Simulation summary

## wurtzite indium antimonide, (11-20) slab, 9.1 Å film
GGA-PBE results
electron affinity χ: 3.63 eV
experiment: InSb (F-43m): electron affinity 4.59 eV

## ordered Si0.5Ge0.5 (P3m1), (11-20) slab, 7.9 Å film, hydrogen-capped
GGA-PBE results
electron affinity χ: 3.37 eV

## In2GaAsSb2 (P3m1), (11-20) slab, 4.4 Å film
HSE06 results
electron affinity χ: 3.49 eV

## sodium metathioborate (P2_1/c), (110) slab, 8.5 Å film
RPBE results
electron affinity χ: 2.91 eV